defect chalcopyrite manganese thiogallate, (001) in-plane biaxial strain of -1.5% by SevenNet-0 (machine-learned potential) -> atomic volume 22.2 Å3/atom [experiment: unstrained MnGa2S4 (C2/c): volume = 20.77 Å³/atom (diffraction)]
Pt5SnP (P4/mmm) by HSEsol -> atomic volume 15.4 Å3/atom
trigonal Ba2SH2 (P-3m1, trigonal), at 4.5 GPa by r2SCAN meta-GGA -> atomic volume 23.4 Å3/atom
rhombohedral intermetallic Zr2PdAl3 (R-3m, rhombohedral) by r²SCAN-L -> atomic volume 17.3 Å3/atom
monoclinic intermetallic Ag5AuZn4 (C2, monoclinic) by r2SCAN meta-GGA -> atomic volume 15.9 Å3/atom
CdBe4S2Se3 (Imm2) by SCAN+rVV10 -> atomic volume 17.8 Å3/atom
trigonal hafnium niobium carbide Hf2NbC3 (P-3m1, trigonal), uniaxial strain ∥ [0001]: -0.8% by HSE06 hybrid DFT -> atomic volume 11.9 Å3/atom
Zn4S2SeTe (C2/m) by DFT-LDA -> atomic volume 17.8 Å3/atom
tetragonal copper mercury tin sulfide Cu2HgSnS4 (I-42m, tetragonal), uniaxial strain ∥ [110]: +2% by PET-OMat-S (machine-learned potential) -> atomic volume 22.0 Å3/atom
orthorhombic intermetallic Sc2ZrMg (Pmm2, orthorhombic) by r2SCAN meta-GGA -> atomic volume 23.7 Å3/atom
rhombohedral Li3TaSSe3 (R3m, rhombohedral) by r2SCAN meta-GGA -> atomic volume 30.0 Å3/atom
monoclinic La3YLu2Se3S3 (Cm, monoclinic) by PET-OMAD-S (machine-learned potential) -> atomic volume 23.3 Å3/atom